First-principles data

* SnN₂O₆ in P2₁: r²SCAN+rVV10 volume 13 Å³/atom
* MgGeAs2 in Pna21: r²SCAN+rVV10 energy of formation -0.3 eV/atom
* dolomite-type barium titanium borate in R-3: r²SCAN+rVV10 bulk modulus 111 GPa
* NiIrCl₅ in P-1: r²SCAN+U+rVV10 volume 20 Å³/atom
* lithium aluminium hydride in Pnma: HSE06 computed least direct gap 4.86 eV
* MnNb₂N₃ in Cmcm: r²SCAN density 7.44 g/cm³, energy above competing phases 15 meV/atom, cohesive energy 6.16 eV/atom, states at Fermi level 0.08 per eV per atom
* LaMnPO in P4/nmm: HSE06 computed least direct gap 1.89 eV, density 5.38 g/cm³; vs observed: band gap = 1.0 eV (295 K, infrared transmission)
* LaBiRuO5 in P-1: r²SCAN+rVV10 computed band gap 0.3 eV
* Bi2CoTe5 in P1: r²SCAN+rVV10 volume 31 Å³/atom
* Cu(C₁₀H₁₀N₄)(NO₃)₂ in P-1: r²SCAN+rVV10 (remark: the magnetic order is undecided) largest atomic moment 0.64 μB, magnetisation 0.03 T, lead of parallel spins over the best other order 0.0 meV per magnetic atom
* Sn2RuSe6 in C2/m: r²SCAN+rVV10 energy of formation -0.4 eV/atom
* BaMgVF₆ in Cccm: r²SCAN+U volume 15 Å³/atom